Task: estimate the r2SCAN meta-GGA result for Si2TiW (space group Pmm2, orthorhombic).
Answer: energy of formation -0.26 eV/atom

Q: What does r²SCAN+SOC give for Al2Th3 (space group P4/mbm, tetragonal)?
A: The volume is 27.5 Å³/atom.

Task: estimate the DFT (PBEsol) result for Al2Cu4Ni (space group R3m, rhombohedral) (+2.25% biaxial strain in (0001), no Poisson relaxation).
Answer: theoretical band gap 0.00 eV

Q: What does PBE+D3(BJ) give for InSe (space group F-43m, cubic)?
A: The density of states within about 0.2 eV of the Fermi level is 0.594 states/eV per atom, the mean Fermi velocity is 4.785 10⁵ m/s and the energy relative to the R3m structure is 259.3 meV/atom.

Q: What does MACE-MPA-0 (machine-learned potential) give for CdO3Sn (space group C2/m, monoclinic)?
A: The volume is 14.5 Å³/atom.

Task: estimate the r2SCAN meta-GGA result for C2GeTi3 (space group P6_3/mmc, hexagonal).
Answer: volume 12.3 Å³/atom

Task: estimate the DFT (PBEsol) result for ordered In0.5Al0.5Sb0.25As0.75 (space group R3m, rhombohedral).
Answer: energy of formation -0.21 eV/atom

Task: estimate the PBE0@PBE result for Al3N4Y (space group Cmmm, orthorhombic).
Answer: theoretical smallest direct gap 3.663 eV

Task: estimate the BLYP result for NiAs-type AlAs (space group P63/mmc).
Answer: volume 20.0 Å³/atom
Experimentally, AlAs (F-43m) has a volume of 22.67 Å³/atom (diffraction).

Task: estimate the GLLB-SC result for Al3As2Sb (space group P3m1, trigonal).
Answer: hole mass (harmonic mean over directions) 0.263 m_e

Task: estimate the DFT (PBE) result for Co4SiP8 (space group I41/a).
Answer: lattice constant a 10.92 Å and lattice constant c 6.172 Å

Q: What does DFT (PBE) give for CuO2Rh (space group I4_1/amd, tetragonal) (remark: without LO-TO splitting)?
A: The top optical phonon is 468 cm-1.